Calculated properties

Formula, Space group, Case, measured, Method, Remark, Result
ZrReB4, "P-6m2, hexagonal", -, -, LDA, -, heat of formation -0.40 eV per atom
HfWTi2O8, "Cmmm, orthorhombic", -, -, r2SCAN, -, length of lattice vector a 6.607 Å; unit-cell parameter b 6.670 Å; lattice parameter c 6.099 Å; mass density 7.241 g/cm^3; mean nearest-neighbour distance 1.982 Å
WMo2ReS8, "P3m1, trigonal", "+2% biaxial strain parallel to (0001), zero out-of-plane strain", -, PBE+D3(BJ), doubtful, spin polarisation near the Fermi level 19.95 %
ordered Ta1.5Nb0.5TiC3, "Pm, monoclinic", (001) plane strained biaxially by +0.75%, -, PBE, -, length of lattice vector a 5.469 Å; unit-cell parameter b 3.164 Å; lattice parameter c 7.645 Å; mass density 10.09 g/cm^3; mean nearest-neighbour distance 2.202 Å; d_min(Nb–first shell) 2.203 Å
W6PtCo, "Pm-3, cubic", -, -, EAM (force field), -, cell volume per atom 16.1 Å³/atom
NbZrO4, "P4/mmm, tetragonal", -, -, SevenNet-l3i5 (machine-learned potential), -, cell volume per atom 11.1 Å³/atom
ScNbSn2, Pmn21, -, -, PET-OMat-S (machine-learned potential), -, heat of formation -0.20 eV per atom
Sr3Zr2RuO9, "P4/mmm, tetragonal", -, -, LDA, doubtful: it includes the strain energy of another functional's geometry, heat of formation -3.14 eV per atom
Tb3Ni4Ge4, Immm, -, -, PBE, -, heat of formation -0.72 eV per atom
Au, "Fm-3m, cubic", -, "bulk modulus = 173.5 GPa (single crystal, from literature single-crystal elastic constants)", LDA, -, bulk modulus B 192 GPa
Y3Sc4InN8, "Pm, monoclinic", at a pressure of 6 GPa, -, MACE-MPA-0 (machine-learned potential), -, cell volume per atom 12.5 Å³/atom
Na4ZnTe2Cl2, I4/mmm, -, -, SevenNet-l3i5 (machine-learned potential), -, min. optical phonon freq. at Γ (imag. as negative) -44.62 1/cm
InGaSe2, P-6m2, -, -, PET-OMat-S+D3(BJ) (machine-learned potential), -, cell volume per atom 26.9 Å³/atom
MnP-type NiSi, "Pnma, orthorhombic", uniaxial [010] strain of +0.5%, unstrained NiSi (Pnma): volume = 12.15 Å³/atom (diffraction), PBE, -, cell volume per atom 12.2 Å³/atom
ordered WS0.5Se1.5, "P-6m2, hexagonal", "-3% strain along the [11-20] axis, no transverse cell relaxation", -, HSE06@PBE, -, theoretical bandgap energy 0.95 eV
SrCaCr2Bi4, P4mm, -, -, LDA, not the ground state, spin polarisation near the Fermi level -21.08 %; maximum local spin moment 2.527 μ_B
SbGa2N3, "P3m1, trigonal", -, -, WC, doubtful: it includes the strain energy of another functional's geometry, heat of formation -0.22 eV per atom
Ba2TiSnO6, "P4mm, tetragonal", (001) plane strained biaxially by -0.5%, -, rigid-ion Morse (force field), doubtful, E_strained − E_unstrained 0.559 meV/atom; average in-plane stress (tensile positive) -1.348 GPa
Na3LiS4, P-6m2, -, -, PBEsol, -, theoretical bandgap energy 1.10 eV
GeP, -, "freestanding sheet, both in-plane lattice constants changed by +0.5%", -, LDA, -, electron effective mass m* 0.25 m_0
Hf2Zr4C3N3, "Cm, monoclinic", constrained to the Hf2Ti4C3N3 lattice, -, PBEsol, -, N(E) within ~0.4 eV of EF 0.226 states/eV per atom
InScSbI, P-6m2, -, -, PBE, -, N(E) within ~0.2 eV of EF 0.858 states/eV per atom
ZrOs2, P63/mmc, +2.4% biaxial strain in the (0001) plane, unstrained ZrOs2 (P63/mmc): volume = 16.57 Å³/atom (diffraction), r2SCAN, -, cell volume per atom 17.1 Å³/atom
InGe2SbS5, -, "sheet, +3.6% biaxial strain in its plane", -, HSE06@PBE, -, theoretical bandgap energy 1.10 eV
orthorhombic LaTaO4, -, (001) plane strained biaxially by -3.6%, -, WC, -, theoretical bandgap energy 3.68 eV
Cu3Al3N2F6, "P-4m2, tetragonal", -, -, r2SCAN+rVV10, -, theoretical bandgap energy 0.27 eV
CaCr4O7, C2/c, -, -, r2SCAN, -, "theoretical E_CBM − E_VBM over the mesh k-points only (may exceed the true Eg, taken as 0 if below 0.1 eV) 0.23 eV"
Ge, "Fm-3m, cubic", at a pressure of 1.5 GPa, Ge (Fd-3m) at ambient pressure: density = 5.33 g/cm³ (300 K), LDA, -, mass density 6.791 g/cm^3; mean nearest-neighbour distance 2.928 Å; minimum distance from Ge to any other atom 2.928 Å
Pt3Ni3P2, "P-4m2, tetragonal", -, -, PET-OMat-S (machine-learned potential), without LO-TO splitting, maximum zone-center phonon frequency (no LO-TO splitting) 278 1/cm
Co6TiSiGe5, "P6mm, hexagonal", uniaxial [0001] strain of -0.75%, -, PBE, -, N(E) within ~0.4 eV of EF 0.717 states/eV per atom; spin polarisation near the Fermi level -0.78 %; maximum local spin moment 0.124 μ_B
GdBO3, C2/c, -, -, PBE+U, -, heat of formation -3.50 eV per atom
Hf2CoPt3Si4, P-4m2, +3% biaxial strain in the (001) plane, -, MACE-MPA-0 (machine-learned potential), -, E_strained − E_unstrained 16.09 meV/atom; average in-plane stress (tensile positive) 5.202 GPa